## orthorhombic Na3BrI2 (Immm), (100) surface, slab thickness = 11.0 Å
hybrid DFT (HSE06) results
theoretical band gap: 4.24 eV

## orthorhombic AgCs3F4 (Immm), (100) surface, slab thickness = 10.1 Å
hybrid DFT (HSE06) results
theoretical band gap: 3.08 eV

## hexagonal La3CSb (P63/mmc), (10-10) surface, slab thickness = 12.1 Å
hybrid DFT (HSE06) results
theoretical band gap: 0.00 eV

## tetragonal RuNb2Ta2 (I4/mmm), (001) surface, slab thickness = 16.3 Å
MVS results
theoretical band gap: 0.00 eV

## orthorhombic V2TiHfO8 (Cmmm)
BEEF-vdW results
theoretical band gap: 0.00 eV

## rhombohedral ordered AlP0.5Sb0.5 (R3m), (11-20) surface, slab thickness = 6.2 Å
hybrid DFT (HSE06) results
theoretical band gap: 0.63 eV

## trigonal Cu2SrSe2 (P-3m1), (11-20) surface, slab thickness = 8.2 Å
DFT (PBEsol) results
theoretical band gap: 0.92 eV

## cubic Cr5MgSe8 (F-43m)
hybrid DFT (HSE06) results
theoretical band gap: 0.00 eV

## monoclinic Ni2Co2Ru (C2/m)
hybrid DFT (HSE06) results
theoretical band gap: 0.00 eV

## monoclinic Tl6Sr3AsP5 (Cm)
DFT-LDA results
theoretical band gap: 0.00 eV

## cubic PtGaAlIn6O8 (F-43m)
hybrid DFT (HSE06) results
theoretical band gap: 1.77 eV

## PtS2 (Pbca), sheet, 2 layers
r2SCAN+rVV10 results
theoretical band gap: 1.76 eV
expt.: PtS2 (1T layered, P-3m1): band gap = 1.03 eV (few layers, film, 3.8 nm, 77 K, STS)